Q: What does r2SCAN+SOC give for Rb2HgF6 (Fm-3m, No. 225)?
A: The formation energy is -1.95 eV per atom.

Q: What does DFT (LDA) give for Al2Ga2PAsSb2 (Amm2, No. 38)?
A: The formation energy is -0.23 eV per atom.

Task: estimate the DFT (r2SCAN) result for CsCuC2 (P42/mmc, No. 131) (remark: without LO-TO splitting).
Answer: highest zone-center phonon frequency 1985 cm⁻¹
Measurements on it find a highest zone-centre phonon of 1945 cm⁻¹ (powder, Raman).

Q: What does hybrid DFT (HSE06) give for CaPb2Br2Cl4 (Cm, No. 8) (remark: doubtful: it includes the strain energy of another functional's geometry)?
A: The energy of mixing from CaPb2Br6 and CaPb2Cl6 in the C2/m structure is -1.231 meV/atom.

Q: What does DFT (PBEsol) give for Sn2SSe (R-3m, No. 166)?
A: The volume is 24.9 Å³ per atom.

Task: estimate the mTASK result for B2 ZrCo (Pm-3m) (remark: not the ground state).
Answer: net magnetic moment 0.47 μB per atom

Q: What does hybrid DFT (HSE06) give for HfAu2Ga (P4/mmm, No. 123) (remark: without LO-TO splitting)?
A: The highest zone-center phonon frequency is 144 cm⁻¹.

Task: estimate the r2SCAN+D4 result for LaBiAl2O6 (R3) (+3% biaxial strain in the (0001) plane).
Answer: energy relative to the unstrained cell 25.90 meV/atom and mean in-plane stress, positive in tension 12.12 GPa